According to DFT-PBEsol, BeZn3O4 (P-4m2) (remark: without LO-TO splitting) has a top optical phonon of 759 cm-1.

According to WC, CdAl2GeSbAs3 (Cm) has a mean electron mass of 0.05 m_e.

At the r²SCAN+rVV10 level, ferroelectric lithium niobate (R3c) (-1% biaxial strain in the (0001) plane) shows a volume of 10 Å³/atom. In experiments on unstrained LiNbO3 (R3c), the volume is 10.62 Å³/atom (300 K, diffraction).

At the PET-OMat-S (machine-learned potential) level, AgAl4Si (R-3m) shows a bulk modulus of 73 GPa.